Calculated properties

GGA-PBEsol predicts that Zr2NbGeO8 (P-4m2, no. 115) has a cell volume per atom of 10.8 Å3/atom.
rev-vdW-DF2 predicts that 1T-FeCl2 (P-3m1) has a cell volume per atom of 20.3 Å3/atom. In experiments on FeCl2 (R-3m), the volume is 21.91 Å³/atom (diffraction).
PET-OMat-S (machine-learned potential) predicts that stannite ZnCu2GeTe4 (+3% uniaxial strain parallel to [001]) has a cell volume per atom of 28.3 Å3/atom.
GGA-PBE predicts that trigonal Te (P3121) has a cell volume per atom of 35.0 Å3/atom. Experiment gives it a volume of 34.00 Å³/atom (diffraction).